Task: estimate the rev-vdW-DF2 result for WS₃ (Pm3̄m) ((111) in-plane biaxial strain of +2.4%).
Answer: mean in-plane normal stress in the tension-positive convention 2.622 GPa

Q: What does PBE+D3(BJ) give for In₄TeSe₂S (P3m1)?
A: The Hill shear modulus is 14.10 GPa, the Hill Young's modulus EH is 35.94 GPa, the C11 is 60.18 GPa, the C12 is 19.39 GPa and the C13 is 13.03 GPa.

Task: estimate the LDA result for HfSiC2 (Pm).
Answer: average nearest-neighbor distance at the 4-coordinate Hf site 2.178 Å

Task: estimate the revPBE result for GeBi2Se2Te2 (I-4m2).
Answer: ΔHf -0.13 eV atom⁻¹

Q: What does PBE give for 6R-CaSi₂ (starting from R3̄m structure 2) (remark: doubtful: it includes the strain energy of another functional's geometry)?
A: The E − E(R3̄m, form 1) is -1.02 meV/atom.

Q: What does PBEsol give for TaGe₂ (I4/mmm) (fixed MoGe₂ cell) (remark: doubtful: differences from other cells or methods may come from unequal k-meshes, smearings or other settings)?
A: The softest optical mode frequency at q = 0 (negative if unstable) is 195.6 cm-1.

Q: What does MACE-MPA-0+D3(BJ) (machine-learned potential) give for La₂Si₂O₇ (Fd3̄m) (uniaxially strained by -2.4% along [001])?
A: The volume per atom is 11.2 Å³/atom.
As measured, unstrained La2Si2O7 (P-1) has a volume of 13.17 Å³/atom (diffraction).

Task: estimate the r2SCAN result for C14 Os₂Zr ((0001) in-plane biaxial strain of -2.4%).
Answer: strain along the (0001) plane normal 2.435 %

Task: estimate the PBE+D3(BJ) result for Ga2B3N4As (R3m) (+1.2% biaxial strain in the (0001) plane).
Answer: volume per atom 9.7 Å³/atom

Q: What does PBE+D3(BJ) give for BiSbSe2Te (R3m)?
A: The mh* (harmonic average over directions) is 0.123 mₑ.

Task: estimate the PBEsol result for ordered In₀.₅Ga₀.₅As (P3m1) (under biaxial strain of -1.5% in the (0001) plane, other dimensions fixed).
Answer: calculated band gap 0.00 eV
As measured, unstrained In0.5Ga0.5As (alloy, F-43m) has a band gap of 0.75 eV.

Task: estimate the PBEsol result for ordered Zr₀.₅Ti₀.₅Si₂ (Amm2) (under 4 GPa).
Answer: volume per atom 14.7 Å³/atom

Task: estimate the LDA result for a sheet of In₆TeS₂Se₃ (in-plane εxx = εyy = +2.4%).
Answer: calculated min. direct gap 1.010 eV

Task: estimate the vdW-DF2 result for Ga₂CS (R3m).
Answer: volume per atom 18.2 Å³/atom

Q: What does PET-OMat-S (machine-learned potential) give for 2H-AlCuO₂?
A: The softest optical mode frequency at q = 0 (negative if unstable) is 70.70 cm-1.

Task: estimate the LDA result for MnTiSr₂O₆ (P4/mmm) (P4/mmm-ordered, unlike-pair fraction 67%) (remark: doubtful).
Answer: mean density of states in a window of roughly ±0.4 eV centred on EF 0.100 states/eV per atom and spin polarization ratio near the Fermi energy 59.83 %

Task: estimate the r2SCAN result for Sc₃YLa₂O₉ (P4/mmm).
Answer: average electron effective mass 0.68 mₑ

Task: estimate the PBE result for CuAgYBaO₅ (P4mm) ((001) in-plane biaxial strain of -1%) (remark: doubtful).
Answer: mean density of states in a window of roughly ±0.2 eV centred on EF 0.458 states/eV per atom

Task: estimate the MACE-MPA-0 (machine-learned potential) result for CsO3Cl (P21/m).
Answer: volume per atom 24.0 Å³/atom
In the lab, CsO3Cl (R3m) shows a volume of 19.67 Å³/atom (298 K, diffraction).

Q: What does HSE06 give for MnNaF₄ (P2₁/c)?
A: The highest spin moment of any atom is 3.782 μB.
As measured, it has an ordered moment of 3.52 μB (for Mn, neutron diffraction).

Task: estimate the SevenNet-l3i5 (machine-learned potential) result for Hf₃PbSe₈ (Cmmm) (uniaxially strained by -1.5% along [010]).
Answer: volume per atom 28.0 Å³/atom

Task: estimate the PBEsol result for MnCdO₂ (P3m1).
Answer: net magnetic moment μ 1.23 μ_B/atom

Q: What does PBEsol give for CuAl₂ (P3̄m1)?
A: The mean density of states in a window of roughly ±0.2 eV centred on EF is 0.245 states/eV per atom.

Task: estimate the LDA result for ordered Sn₀.₅Ge₂.₅V₂ (Imm2) (fixed SnSi₄Ge₅ cell).
Answer: mean density of states in a window of roughly ±0.2 eV centred on EF 0.919 states/eV per atom and highest spin moment of any atom 0.000 μB